crystal  symmetry  theory  atomic volume [Å3/atom]  observed
orthorhombic CaMgSi  Pnma, #62  r2SCAN  22.8  volume = 22.68 Å³/atom (100 K, diffraction)
orthorhombic Tl2AgNbS4  Fddd, #70  r2SCAN+rVV10  26.6  -